Simulation summary

| Crystal | Space group | System | Theory | Remark | Mean electron mass [electron masses] | experiment |
|---|---|---|---|---|---|---|
| Ba4S3O | P-43m | - | r²SCAN | - | 0.42 | - |
| Rb2BaCd2SeS3 | Cm | - | AK13 | - | 0.72 | - |
| KAs2 | C2/m | - | r²SCAN | - | 0.19 | - |
| LiTaO2 | P6_3/mmc | - | r²SCAN | doubtful | 1.63 | - |
| SnSSe | C2/c | sheet, 2 layers | r²SCAN+rVV10 | doubtful | 0.34 | - |
| wakefieldite (YVO4) | - | - | WC | - | 1.11 | - |
| Cs3IrH6 | Fm-3m | - | HSE06 | - | 0.49 | - |
| CsRbPdSe2 | C2/m | - | BEEF-vdW | - | 0.77 | - |
| InRhF6 | C2/m | atomically thin sheet, 3 layers | HSE06+D3 | - | 1.56 | - |
| Ga2AlBAs4 | Cm | - | PBEsol | - | 0.31 | - |
| MnAlSi | I4mm | - | HSE06 | - | 0.94 | - |
| chalcopyrite CdGeAs2 | I-42d | - | HSE06 | - | 0.03 | electron mass 0.02 m_e |
| ScInLa2Se6 | Pm | - | OFR2 | doubtful | 0.37 | - |
| H4NI | P4/nmm | atomically thin sheet, 1 layer | rVV10 | - | 0.52 | - |
| B3N2P | I-4m2 | - | HISS | - | 0.42 | - |
| MgAl2SnO6 | R3 | - | r²SCAN | - | 0.40 | - |